DFT results

| Crystal | Space group | Method | Remark | Result | experimental value |
|---|---|---|---|---|---|
| hexagonal Gd₂O₃ | P-3m1 | r2SCAN+rVV10 | - | cell volume per atom 14.0 Å3/atom | Gd2O3 (Ia-3): volume = 15.70 Å³/atom (diffraction) |
| Ti2WRe | Fm-3m | r2SCAN | - | crystal density 12.59 g/cm^3; energy above the lowest-energy combination of other phases 155 meV per atom; cohesive energy Ec 6.35 eV per atom; electronic density of states at the Fermi level N(EF) 1.40 per eV per atom | - |
| ZnTe | P42/mnm | DD-RSH-CAM with spin-orbit coupling | - | calculated band gap Eg 2.63 eV | ZnTe (F-43m): band gap = 2.26 eV |
| MnSi | P4/mmm | r2SCAN | - | compression modulus 129 GPa | MnSi (P213): bulk modulus = 164 GPa |
| VS | Pmmn | r2SCAN+rVV10 | - | shear modulus μ 64 GPa; tensile modulus 156 GPa | - |
| BiBO₃ | P2₁2₁2₁ | r2SCAN | - | compression modulus 55 GPa | - |
| ordered CuAlSe₁.₅S₀.₅ | C2 | r2SCAN | no self-trapped carrier was found | self-trapping energy of the hole polaron 0.00 eV | - |
| AlGd₃O(110) | Pm-3m | r2SCAN | - | E_vac − EF 2.73 eV | - |
| Mo₂HfO₈ | P2₁3 | r2SCAN | - | magnetization M 0.00 μB per atom | - |
| double perovskite NbLuBa₂O₆ | - | HSE06 | - | calculated band gap Eg 4.53 eV | - |
| Sn₃Pt₁₂Ta | R-3m | r2SCAN | - | crystal density 18.48 g/cm^3; energy above the lowest-energy combination of other phases 25 meV per atom; cohesive energy Ec 5.83 eV per atom; electronic density of states at the Fermi level N(EF) 0.23 per eV per atom | - |
| AcSr₄AsSe₄ | P4/nmm | r2SCAN+rVV10 | - | formation enthalpy -2.26 eV per atom | - |
| LiBC₇ | Pmmm | r2SCAN | - | calculated band gap Eg 0.00 eV | - |
| D022 Pt₃V | - | r2SCAN | - | crystal density 17.92 g/cm^3; energy above the lowest-energy combination of other phases -17 meV per atom; cohesive energy Ec 5.95 eV per atom; electronic density of states at the Fermi level N(EF) 0.72 per eV per atom | - |
| Ga₂Mn | P-1 | r2SCAN | - | magnetization M 0.00 μB per atom | - |
| IrBaSb₂ | Cmcm | r2SCAN+rVV10 | - | magnetization M 0.00 μB per atom | - |